- cubic O<sub>3</sub>PbTi (Pm-3m): HSEsol calculated E<sub>g</sub> (direct) 2.743 eV
- CdZnSSe (P3m1), on the lattice of HgZnSSe: DFT (LDA) calculated E<sub>g</sub> (direct) 0.921 eV; vs expt.: Cd0.5Zn0.5S0.5Se0.5 (wurtzite, P63mc): band gap 2.45 eV (film, 300 K, optical transmission)
- O<sub>4</sub>SiSn (C2), +1% uniaxial strain along [001]: HSE06@PBE calculated E<sub>g</sub> (direct) 4.835 eV
- SrZrPd<sub>2</sub>Bi<sub>2</sub> intermetallic (R3m): DFT-PBEsol (remark: doubtful: the gap is so narrow that the bands may be crossed or inverted) calculated E<sub>g</sub> (direct) 0.185 eV
- Ga2PAs (P3m1): DFT (LDA) calculated E<sub>g</sub> (direct) 0.957 eV; vs expt.: GaP0.5As0.5 (alloy, F-43m): smallest direct gap 2.04 eV (polycrystal, 1e+17 carriers per cm³, 300 K, electroreflectance)
- NbP (I41md), -3% biaxial strain in the (110) plane: RPBE (remark: doubtful: the gap is so narrow that the bands may be crossed or inverted) calculated E<sub>g</sub> (direct) 0.019 eV
- aluminum bismuth oxide (AlBiO<sub>3</sub>) (R-3), +1.2% biaxial strain in the (0001) plane: PBE+D3(BJ) calculated E<sub>g</sub> (direct) 3.231 eV
- fluorite-type SrCl2 (Fm-3m): DFT-r2SCAN calculated E<sub>g</sub> (direct) 6.007 eV; vs expt.: band gap 7.5 eV
- cinnabar-type HgSe, +4.5% biaxial strain in the (10-10) plane: HSE06@PBE calculated E<sub>g</sub> (direct) 1.258 eV; vs expt.: unstrained HgSe (F-43m): band gap 0.0 eV (zero-gap material)
- scandium bismuth aluminum oxide (Sc<sub>2</sub>BiAlO<sub>6</sub>) (R3): PBE0 calculated E<sub>g</sub> (direct) 4.434 eV
- nitratine (NNaO<sub>3</sub>) (R-3c), +2.4% biaxial strain in the (0001) plane: HSE06@PBE calculated E<sub>g</sub> (direct) 5.417 eV
- indium gallium sulfide (InGaS<sub>2</sub>) (P-6m2), -1% biaxial strain in the (0001) plane: PBE+D3(BJ) calculated E<sub>g</sub> (direct) 1.220 eV
- tin platinum sulfide (Sn<sub>3</sub>PtS<sub>8</sub>) (P-3m1): DFT (LDA) calculated E<sub>g</sub> (direct) 1.327 eV
- hafnium zirconium oxide (HfZr<sub>3</sub>O<sub>8</sub>) (R-3m): SCAN calculated E<sub>g</sub> (direct) 4.136 eV
- scandium gallium nitride (Sc<sub>4</sub>GaN<sub>5</sub>) (Immm): r²SCAN+rVV10 calculated E<sub>g</sub> (direct) 1.208 eV
- YScAlN3 (C2/m), at 6 GPa: DFT-PBE calculated E<sub>g</sub> (direct) 1.097 eV
- BaPbZr2O6 (Cm), -2.25% biaxial strain in the (100) plane: DFT-PBEsol calculated E<sub>g</sub> (direct) 3.681 eV
- indium gallium phosphide (In<sub>2</sub>GaP<sub>3</sub>) (P3m1): DFT-HSE06 calculated E<sub>g</sub> (direct) 1.459 eV
- hafnium zirconium titanium oxide (HfZr<sub>2</sub>TiO<sub>8</sub>) (C222): DFT (LDA) calculated E<sub>g</sub> (direct) 2.941 eV
- yttrium scandium gallium nitride (YScGaN<sub>3</sub>) (P3m1): DFT-HSE06 calculated E<sub>g</sub> (direct) 2.978 eV
- lead tin titanium oxide (Pb<sub>2</sub>SnTi<sub>3</sub>O<sub>9</sub>) (P4/mmm): LAK calculated E<sub>g</sub> (direct) 1.815 eV
- yttrium fluoride (YF<sub>3</sub>) (Pnma), +3% biaxial strain in the (001) plane: mBJ calculated E<sub>g</sub> (direct) 8.903 eV
- InSe, sheet: rSCAN calculated E<sub>g</sub> (direct) 1.877 eV
- gallium aluminum arsenide (GaAlAs<sub>2</sub>) (Cm), -1% biaxial strain in the (001) plane: PBE0@PBE calculated E<sub>g</sub> (direct) 2.307 eV